Computed values

Task: estimate the PET-OMat-S (machine-learned potential) result for Co1 Fe1 Ge1 Si1 in P21, no. 4.
Answer: bulk modulus 176 GPa

Task: estimate the GGA-PBE result for Nb2CrSi6 in C222.
Answer: lowest optical phonon at the zone centre (negative if imaginary) 153.8 cm⁻¹

Task: estimate the GGA-PBEsol result for a sheet of In3GaS4 (-1% biaxial strain in its plane) (remark: doubtful).
Answer: electron affinity 4.42 eV

Q: What does PBE0@PBE give for antifluorite K2O (+0.8% uniaxial deformation along [111])?
A: The calculated smallest direct gap is 4.554 eV.

Task: estimate the MEAM (force field) result for intermetallic Mn2FeNi9 in P4/mmm, no. 123 (remark: without LO-TO splitting).
Answer: top optical phonon 314 cm⁻¹

Task: estimate the rigid-ion Morse (force field) result for Sr3SnTi2O9 in P4/mmm.
Answer: bulk modulus 163 GPa

Q: What does LDA (VWN) give for NaInO2 in R-3m?
A: The calculated band gap is 0.76 eV.
Experiment gives NaInO2 (rhombohedral delafossite, R-3m) a band gap of 3.9 eV (powder, diffuse reflectance spectroscopy).

Task: estimate the GGA-PBE result for A15 V3Pb in Pm-3n, no. 223 (-0.8% uniaxial deformation along [111]).
Answer: lattice constant a 5.020 Å, density 9.452 g/cm³, mean distance to the nearest neighbour 2.584 Å, shortest distance from V to its first shell of neighbours 2.510 Å, longest distance from V to its first shell of neighbours 3.114 Å and mean transverse strain 0.390 %
When unstrained V3Pb (A15, Pm-3n) is measured, a = 4.937 Å.

Q: What does GGA-PBEsol give for PbCaHf2O6 in Pmm2?
A: The energy of formation is -3.02 eV per atom.

Task: estimate the PET-MAD-S 1.6 (machine-learned potential) result for β-Si3N4.
Answer: volume 10.4 Å³ per atom
Experimentally, it has a volume of 10.39 Å³/atom (200 K, diffraction).

Q: What does GGA-PBE give for Fe2OS in R-3m (on the lattice of Co2OS)?
A: The mean Fermi velocity is 1.558 10⁵ m/s and the largest spin moment on one atom is 3.001 μB.

Q: What does optB88-vdW give for MgSnO2 in P21/m?
A: The calculated band gap is 1.80 eV.

Q: What does GGA-PBEsol give for cubic perovskite SrSnO3 (remark: doubtful)?
A: The volume is 13.4 Å³ per atom.
Experiment gives SrSnO3 (Pnma) a volume of 13.07 Å³/atom (diffraction).

Q: What does PBE+D3 give for the indium gallium aluminum antimonide In3Ga2AlSb6 in Cm, no. 8 (remark: doubtful: it includes the strain energy of another functional's geometry)?
A: The energy of formation is -0.12 eV per atom.

Task: estimate the GGA-PBE result for intermetallic HfCoAl in Amm2, no. 38.
Answer: energy of formation -0.49 eV per atom

Task: estimate the GGA-PBE result for Ag9 Bi1 In1 Sb1 in P3m1, no. 156.
Answer: volume 20.0 Å³ per atom

Q: What does GGA-PBEsol give for the scandium indium aluminum oxide ScIn2AlO6 in R3, no. 146 (remark: doubtful: the differences between the cells may be largely numerical noise or rounding)?
A: The hole mass (harmonic mean over directions) is 2.399 m_e.

Task: estimate the revPBE+D3(BJ) result for intermetallic LiTl3Ga3Bi in P4mm, no. 99 (shear strain of +3.6% between the [110] and [001] directions).
Answer: calculated band gap 0.00 eV

Q: What does rev-vdW-DF2 give for TiW2NbSi4 in Pmm2 (remark: without LO-TO splitting)?
A: The top optical phonon is 417 cm⁻¹.

Q: What does PET-MAD-S 1.6 (machine-learned potential) give for the scandium indium nitride Sc5InN6 in C2/m, no. 12?
A: The shear modulus (Hill average) is 142.7 GPa and the Young's modulus (Hill average) is 341.8 GPa.

Task: estimate the GGA-PBEsol result for an isolated sheet of Al1 Cr1 P2 S6.
Answer: net moment 0.12 μB per atom

Q: What does GGA-PBEsol give for pyrochlore La2Ti2O7 (+1% uniaxial deformation along [110])?
A: The volume is 12.7 Å³ per atom.
As measured, unstrained La2Ti2O7 (P21) has a volume of 12.65 Å³/atom (diffraction).

Task: estimate the LDA result for PdAu4Cu3Sn4 in C2/m (-0.8% uniaxial strain along [010]).
Answer: volume 17.4 Å³ per atom

Q: What does PBE+D3(BJ) give for Sn3MgO4 in P4mm?
A: The density is 5.372 g/cm³, the mean distance to the nearest neighbour is 2.088 Å, the lattice constant a is 5.420 Å, the lattice constant c is 4.676 Å and the mean distance from the Mg site to its 4 nearest neighbours is 2.003 Å.